Calculated properties

chalcostibite copper antimony disulphide by HSEsol -> formation energy -0.34 eV/atom [measured: formation enthalpy = -126.9 kJ/mol (powder, 298 K, EMF with a Cu+ solid electrolyte)]
Th3P4-type La3Te4 by PBE0 -> formation energy -1.85 eV/atom
KVO3 (potassium vanadium trioxide) [No. 57] by PBE0 -> cell parameter a 5.295 Å, lattice constant b 10.817 Å, c lattice constant 5.677 Å [measured: a = 5.176, b = 10.794, c = 5.68 Å (diffraction, on the paper's own axes)]
CsCuS6 [P-1] by r²SCAN -> atomic volume 26.2 Å3/atom [measured: volume = 25.24 Å³/atom (diffraction)]
InPS4 [No. 82] by PBE+D3 -> formation energy -0.39 eV/atom
orthorhombic lanthanum scandium oxide [No. 62], structure from r2SCAN relaxation by HISS -> calculated band gap 6.78 eV [measured: band gap = 6.0 eV (onset of optical conductivity)]
hP12-WB2 [P63/mmc] by RPBE -> bulk elastic modulus 312 GPa [measured: bulk modulus = 349 GPa (powder, ultrasonic)]
MnI2 (manganese diiodide) [No. 164], r2SCAN+U+rVV10 relaxed structure by r2SCAN0 -> calculated minimum direct band gap 4.82 eV [measured: MnI2 (P-3m1): band gap = 4.4 eV (film, 1 layer, scanning tunnelling microscopy and spectroscopy)]
LuFe2O4 [No. 166] by optB88-vdW -> formation energy -2.24 eV/atom
chalcopyrite silver indium ditelluride by GGA-PBE -> atomic volume 35.1 Å3/atom [measured: volume = 33.02 Å³/atom (diffraction)]
wurtzite CdSe [P63mc] by r2SCAN+D3 -> polycrystalline shear modulus G 14.4 GPa, aggregate Young's modulus 39.7 GPa, polycrystalline Poisson's ratio ν 0.377, single-crystal elastic constant C11 73.9 GPa, single-crystal elastic constant C12 46.5 GPa, single-crystal elastic constant C13 39.6 GPa [measured: shear modulus = 15 GPa (polycrystal, 298 K), Young's modulus = 42 GPa, Poisson's ratio = 0.37, C11 = 74.1 GPa, C12 = 45.2 GPa, C13 = 39.3 GPa (hexagonal, point group 6mm, single crystal)]
L21 Pd2HfIn by GGA-PBEsol -> formation energy -0.71 eV/atom
skutterudite iridium triarsenide by vdW-DF2 -> single-crystal elastic constant C33 193 GPa, single-crystal elastic constant C44 64.9 GPa, single-crystal elastic constant C66 64.9 GPa
B2 PdAl [Pm-3m] by r2SCAN-L -> cell parameter a 3.062 Å [measured: a = 3.036 Å (β)]
α-quartz-type gallium orthoarsenate [No. 152] by HSE06+D3 -> cell parameter a 4.970 Å, c lattice constant 11.389 Å [measured: a = 4.993, c = 11.366 Å (293 K, diffraction)]
pyrite-type silicon diphosphide by HSEsol -> atomic volume 15.1 Å3/atom [measured: volume = 15.36 Å³/atom (diffraction)]